DFT results

At the the bands' velocities (r2SCAN, with PBEsol's spin-orbit correction) level, Y4Bi3Te3 (P4mm, #99) (spin-orbit: if heavy) shows a r2SCAN plasma energy including any spin-orbit correction of 3.69 eV. At the r2SCAN+U level, RbNaMo2O4 (R-3m, #166) shows an incompressibility of 107 GPa. At the DFT-r2SCAN level, stannite-type silver zinc tin sulfide shows a calculated minimum vertical gap between the valence and conduction bands of 0.67 eV. According to r2SCAN+rVV10, Ca9Sn3Si4O16I8 (P1, #1) has a shear modulus of 13 GPa and a Young's modulus E of 33 GPa. According to r2SCAN+U, FeAl(BO3)2 (R-3, #148) has a lowest zone-center optical phonon frequency of 251 cm^-1. At the DFT-r2SCAN level, LiAlO2 (I41/amd) shows a calculated E_gap of 7.12 eV. According to DFT-r2SCAN, Hf3CoRh2Bi3 (Pnma, #62) has a ΔEf of -0.31 eV atom⁻¹. According to DFT-r2SCAN, Pt2ThSe4 (I4_1/a, #88) has a calculated minimum vertical gap between the valence and conduction bands of 1.13 eV. At the Boltzmann equation in r2SCAN+rVV10 level, Cs2Cd3Te4 (Pnma, #62) (temperature: 100) shows a Tr(κL)/3 at 100 K from DFT (r2SCAN) and the Boltzmann transport equation of 0.87 W/mK, a minimum over directions of the lattice thermal conductivity κl at 100 K from r2SCAN Boltzmann transport of 0.66 W/mK, a lattice thermal conductivity anisotropy ratio κ_max/κ_min at 100 K (BTE, r2SCAN) of 1.57, a ⟨Γ/ω⟩ (phonon BTE, r2SCAN, 100 K) of 1.30 % and a proportion of κL due to wave-like phonon tunnelling at 100 K (Boltzmann equation, r2SCAN) of 10.00 %. At the r2SCAN+rVV10 level, RuIr3GaGe3 (R3) shows an atomic volume of 14.6 Å^3/atom. In the lab, Gd2Si2O7 (P-1) shows a volume of 12.29 Å³/atom (diffraction). At the DFT-r2SCAN level, gadolinium pyrosilicate (P-1, #2) shows an atomic volume of 12.3 Å^3/atom. At the DFT-HSE06 level, Lu4HfGe2O12 (P-1, #2) shows an atomic volume of 12.1 Å^3/atom. According to strained cells' stresses (r2SCAN+rVV10), CdTe3 (C2/c, #15) (temperature: 600, bands: hse06, carriers: holes, doping: 19) has a P-wave modulus (AMSET input) of 50 GPa. At the DFT-r2SCAN level, Ac4GeS3 (I4/mmm, #139) shows an incompressibility of 68 GPa. According to r2SCAN+U, CsKTi4V6O24 (R-3, #148) has a ΔEf of -2.69 eV atom⁻¹. At the DFT-r2SCAN level, Sn5TeS4 (Cmc21) shows a ΔEf of -0.41 eV atom⁻¹. According to r2SCAN+U, Cs3MoO4 (P21/m) has an atomic volume of 24.7 Å^3/atom. According to r2SCAN, quasi-harmonic to first order, ZrSn2O6 (Cmmm, #65) has a r²SCAN orientation-averaged coefficient of linear thermal expansion at 300 K of 3.2 ppm/°C, a thermodynamic Gruneisen parameter γth at T = 300 K from the r2SCAN meta-GGA of 0.76 and a (∂P/∂T)_V at 300 K (r2SCAN) of 1.90 MPa/K. According to r2SCAN+rVV10, YRu3B2 (P6/mmm) has a ΔEf of -0.50 eV atom⁻¹. According to r2SCAN+rVV10, Be9Sb2SiTe8 (P-4m2) has a lattice thermal conductivity κa at 300 K from r2SCAN BTE calculations of 44.87 W/mK, a κph(300 K) parallel to b from the Peierls–Boltzmann equation at the r²SCAN level of 44.87 W/mK, a κL along c at 300 K (r2SCAN-BTE) of 35.13 W/mK, a phonon mean free path at 50% cumulative lattice thermal conductivity at 300 K (BTE, r2SCAN) of 165.7 nm, a κL (avg., isotopically pure, 300 K, r2SCAN-BTE) of 64.92 W/mK and a r2SCAN BTE 4ph share of heat-carrying phonon scattering at T = 300 K of 9.7 %. In experiments on PdPS (Pbcn), the band gap is 1.45 eV. According to HSE06+D3, PdPS (Pbcn) has a calculated E_gap of 1.75 eV. According to DFT-r2SCAN, GeClF (Pnma, #62) has a density ρ of 3.26 g/cm³ and a formation energy with respect to competing phases of 6 meV per atom. At the DFT-r2SCAN level, the (130) surface of MgBe4Se5 (I-4, #82) shows a surface energy σ of 0.62 J/m^2. According to DFT-r2SCAN, BaMgZn12 (Fm-3c) (spin-orbit: if heavy) has an electrical resistivity of a square nanowire 8 nm wide at 300 K (r2SCAN, with any SOC correction) of 68.8 μΩ-cm. At the r2SCAN+rVV10 level, Ca2Ti2SnO8 (C2/m, #12) shows an atomic volume of 12.8 Å^3/atom. At the DFT-r2SCAN level, Sn2As5 (P-1, #2) shows a shear modulus of 20 GPa and a Young's modulus E of 50 GPa. According to DFT-r2SCAN, Ba2V2O5 (P4/mmm, #123) has a ΔEf of -2.77 eV atom⁻¹. According to HSE06+D3, Ga2TeSe2 (Imm2) has a magnetization M of 0.00 μB/atom. At the DFT-r2SCAN level, the (10-10) surface of Sn2SbTe3 (P-3m1) shows a surface energy σ of 0.10 J/m^2. According to PBEsol, harmonic, rock-salt magnesium telluride (element: Te) has a Te RMS thermal displacement per Cartesian direction at 298 K from PBEsol of 0.109 Å. According to DFT-HSE06, TlBa2Cd2V3O12 (I4_1/acd, #142) has a calculated minimum vertical gap between the valence and conduction bands of 3.81 eV and a calculated E_gap with SO coupling of 3.79 eV. According to DFT-r2SCAN, the (100) surface of CaPt2Si2 (I4/mmm) has a surface energy σ of 1.08 J/m^2.